Computed values

Calculations on Hf2Sn in I4/mcm with PET-OMAD-S (machine-learned potential) yield a volume of 21.7 Å³ per atom.
With DFT (r2SCAN), we obtain for TiV4Pt5 in P4/mmm, #123 a volume of 14.2 Å³ per atom.
Calculations on RbTlAu2I4 in I222, #23 with DFT (r2SCAN) yield a volume of 40.8 Å³ per atom.
Calculations on K2RuCl4Br2 in I4/mmm with DFT (r2SCAN) yield a volume of 27.6 Å³ per atom.
Calculations on YTiVIr2 in F222, #22 with HSE12s yield a volume of 18.3 Å³ per atom.
With r2SCAN+rVV10, we obtain for MnTa2F12 in P-1, #2 a volume of 13.5 Å³ per atom.
In experiments on Ta2Ni (I4/mcm), the volume is 15.55 Å³/atom (diffraction). Calculations on CuAl2-type Ta2Ni in I4/mcm, #140 with SevenNet-l3i5 (machine-learned potential) yield a volume of 15.7 Å³ per atom.
Calculations on LiAgPbMnCl6 in R3, #146 with BEEF-vdW yield a volume of 26.2 Å³ per atom.
With DFT (r2SCAN), we obtain for Zn5In2Te8 in I-4m2, #119 a volume of 31.2 Å³ per atom.
Calculations on Sc8BiSbTe6 in Immm, #71 with DFT (r2SCAN) yield a volume of 25.8 Å³ per atom.
With r2SCAN+D3(BJ)-ATM, we obtain for Zr5C4N in Immm, #71 a volume of 12.8 Å³ per atom.
Calculations on Fe2S3N in Pm, #6 with hybrid DFT (HSE06) yield a volume of 12.1 Å³ per atom.
Calculations on MgYPd5P2 in P4/mmm, #123 with mBEEF yield a volume of 15.6 Å³ per atom.
When TlSbS2 (P-1) is measured, the volume is 26.66 Å³/atom (diffraction). With PET-MAD-S 1.6 (machine-learned potential), we obtain for weissbergite (TlSbS2) in P-1 a volume of 28.0 Å³ per atom.
Calculations on BaCuSn in C2/m, #12 with DFT-PBEsol yield a volume of 28.3 Å³ per atom.
Experiment gives AlN (P63mc) a volume of 10.43 Å³/atom (diffraction). With DFT-PBEsol, we obtain for aluminum nitride in F-43m, #216 a volume of 10.5 Å³ per atom.
Calculations on ScZr2In3 in Cmmm, #65 with DFT (r2SCAN) yield a volume of 22.0 Å³ per atom.
With DFT-PBEsol, we obtain for Yb2Sb4O8BrCl in I4/mmm, #139 a volume of 15.2 Å³ per atom.
Calculations on Ag4TeO5 in I4/m, #87 with DFT (r2SCAN) yield a volume of 13.7 Å³ per atom.
Experiment gives BiNbO4 (P-1) a volume of 13.55 Å³/atom (diffraction). With DFT (r2SCAN), we obtain for BiNbO4 in Cmc21 a volume of 13.9 Å³ per atom.
Calculations on Ba2PdSn6 in P-3m1, #164 with DFT-PBEsol yield a volume of 27.5 Å³ per atom.
With DFT (r2SCAN), we obtain for NbWCo6 in Pmm2 (remark: doubtful) a volume of 11.9 Å³ per atom.
With DFT-PBEsol, we obtain for TaNb2Mo3 in Amm2, #38 a volume of 16.3 Å³ per atom.
With r2SCAN+rVV10, we obtain for Ba4PdCuZn2 in P-6m2, #187 a volume of 37.0 Å³ per atom.
Calculations on Hf3Ir in Pm-3n with DFT-PBEsol yield a volume of 18.6 Å³ per atom.
Calculations on Sc2TaNbO8 in Immm with DFT (r2SCAN) yield a volume of 11.9 Å³ per atom.
Calculations on Ti2SnO6 in P-31m, #162 with r2SCAN+D3(BJ)-ATM yield a volume of 10.7 Å³ per atom.
With Stillinger-Weber (force field), we obtain for Cd5ZnS4Se2 in Pmm2, #25 a volume of 24.9 Å³ per atom.
With DFT (r2SCAN), we obtain for Ag2SnSe2Te in Cmc2_1, #36 a volume of 29.8 Å³ per atom.
Calculations on Ba2CaRuO6 in Fm-3m, #225 with HSEsol (remark: not the ground state) yield a volume of 14.0 Å³ per atom.
With r2SCAN+rVV10+SOC, we obtain for Nb2Pt2Ag5Pd3 in Cm, #8 a volume of 16.0 Å³ per atom.
Measurements on TaNO (C2/m) find a volume of 13.51 Å³/atom (diffraction). With DFT-PBEsol, we obtain for TaNO in C2/m, #12 a volume of 13.4 Å³ per atom.